Ga2Al3As3Sb2 [R3m, #160] by MACE-MPA-0 (machine-learned potential) => elastic stiffness c44 24.79 GPa
SnC [R-3m] by PET-OMat-S (machine-learned potential) => elastic stiffness c44 37.04 GPa
ordered RuGe0.25Sn0.75 [R3, #146] by SevenNet-l3i5 (machine-learned potential) => elastic stiffness c44 27.90 GPa
ordered Cd0.2Hg0.8S [I-4m2, #119] by Stillinger-Weber (force field) => elastic stiffness c44 32.14 GPa, Poisson's ratio (Voigt–Reuss–Hill average) 0.321, polycrystalline P-wave velocity 3.809 km s⁻¹, S-wave velocity of the polycrystalline material 1.956 km s⁻¹, Debye characteristic temperature from elastic data 222.9 K
Na3AuCl4 [I4/mmm, #139] by PET-OMat-S (machine-learned potential) => elastic stiffness c44 9.77 GPa, Poisson's ratio (Voigt–Reuss–Hill average) 0.347, polycrystalline P-wave velocity 3.389 km s⁻¹, S-wave velocity of the polycrystalline material 1.639 km s⁻¹, Debye characteristic temperature from elastic data 193.7 K
In2AlP2As [P3m1, #156] by PET-OMAD-S (machine-learned potential) => elastic stiffness c44 25.96 GPa
CuAgCl2 [P4/mmm, #123] by MACE-MPA-0+D3(BJ) (machine-learned potential) => elastic stiffness c44 9.19 GPa, Poisson's ratio (Voigt–Reuss–Hill average) 0.433, polycrystalline P-wave velocity 3.505 km s⁻¹, S-wave velocity of the polycrystalline material 1.206 km s⁻¹, Debye characteristic temperature from elastic data 153.2 K
trigonal Te [P3121] by PET-OMat-S (machine-learned potential) => elastic stiffness c44 22.76 GPa, Poisson's ratio (Voigt–Reuss–Hill average) 0.295, polycrystalline P-wave velocity 2.570 km s⁻¹, S-wave velocity of the polycrystalline material 1.385 km s⁻¹, Debye characteristic temperature from elastic data 140.5 K; vs measured: C44 31.4 GPa (trigonal, single crystal), Poisson's ratio 0.33 (hexagonal), longitudinal speed of sound 2610 m/s, transverse speed of sound 1.41 km/s (polycrystal, 98% dense, ultrasonic pulse-echo), Debye temperature 153.15 K
NbCrN2 [P4/mmm] by MACE-MPA-0 (machine-learned potential) => elastic stiffness c44 22.83 GPa, Poisson's ratio (Voigt–Reuss–Hill average) 0.386
Ag3Cu2In [P-6m2] by PET-OMat-S (machine-learned potential) => elastic stiffness c44 32.25 GPa
Sr3Nb2TiO9 [P-3m1, #164] by MACE-MPA-0 (machine-learned potential) => elastic stiffness c44 97.90 GPa
gallium antimonate [P3121, #152] by SevenNet-l3i5 (machine-learned potential) => elastic stiffness c44 14.64 GPa, Poisson's ratio (Voigt–Reuss–Hill average) 0.262, polycrystalline P-wave velocity 2.966 km s⁻¹, S-wave velocity of the polycrystalline material 1.684 km s⁻¹, Debye characteristic temperature from elastic data 219.5 K